compound  space group  case  functional  V/N [Å3/atom]  measured
TiAuIn  F-43m, #216  (001) biaxial strain, ε = +2%  GGA-PBEsol  21  -
L10 CoFe  P4/mmm  -  MEAM (force field)  12  CoFe (Pm-3m): volume 11.66 Å³/atom (diffraction)